| Compound | Symmetry | System | Functional | Remark | ΔHf [eV atom⁻¹] | experiment |
|---|---|---|---|---|---|---|
| Ca2PBr | R-3m | - | PBEsol | - | -1.64 | - |
| In2GaN3 | Immm | - | WC | - | -0.05 | - |
| NbWCN | P3m1, #156 | - | MACE-MPA-0 (machine-learned potential) | - | -0.41 | - |
| 8H-SiC | - | initial space group P63mc, form 1 | PET-OMat-S (machine-learned potential) | - | -0.26 | SiC (cubic, beta, F-43m): formation enthalpy -65.3 kJ/mol (298.15 K) |
| cubic Laves phase SrRh2 | - | - | PBE | - | -0.24 | - |
| RuPtAgTi | F-43m, #216 | - | r²SCAN | - | -0.24 | - |
| Mg4TlAg3 | Im-3m | - | LDA | - | -0.20 | - |
| δ-Al3Ni2 | P-3m1, #164 | - | r²SCAN | doubtful: it includes the strain energy of another functional's geometry | -0.65 | formation enthalpy -282.4 kJ/mol (hexagonal, 298 K) |
| HfZrAlN3 | I4mm | - | PET-OMAD-S (machine-learned potential) | - | -1.60 | - |
| GaAl2N2As | I-4m2 | - | PBEsol | - | -0.56 | - |
| Li2CuP | P63/mmc, #194 | - | PBEsol | - | -0.58 | - |
| AgAu | P3m1, #156 | - | PBE | - | -0.02 | Ag0.5Au0.5 (alloy, Fm-3m): formation enthalpy -0.95 kcal/mol (solid solution) |
| K2PdCl4 | P4/mmm, #123 | - | TPSS | doubtful: it includes the strain energy of another functional's geometry | -1.39 | formation enthalpy -1110 kJ/mol (298.15 K, National Bureau of Standards selected thermochemical value) |
| Au2AgSn | P-6m2 | - | r²SCAN | - | 0.00 | - |
| In2AlPSb2 | I-4m2, #119 | - | rSCAN | doubtful: it includes the strain energy of another functional's geometry | -0.26 | - |
| AgNiSn2 | P-3m1, #164 | - | PBEsol | - | -0.16 | - |
| hexagonal TaB2 | - | - | LDA | doubtful: it includes the strain energy of another functional's geometry | -0.78 | formation enthalpy -209.2 kJ/mol, or -0.7227 eV/atom (hexagonal, 298 K) |
| InAlN2 | P3m1 | - | PET-MAD-S 1.6 (machine-learned potential) | - | -0.77 | - |
| VNbC | I-4m2, #119 | - | r²SCAN | - | -0.40 | - |
| AlB2N2P | P3m1, #156 | - | r²SCAN | - | -0.73 | - |
| HfVWC2 | R3m, #160 | - | PET-OMat-S (machine-learned potential) | - | -0.45 | - |
| TiNb3C4 | Pm-3m | - | PBE | doubtful: it includes the strain energy of another functional's geometry | -0.72 | - |
| InPS4 | I-4, #82 | - | PET-OMat-S+D3(BJ) (machine-learned potential) | - | -0.48 | - |
| NbHfCN | P4/mmm, #123 | - | PBEsol | - | -1.23 | - |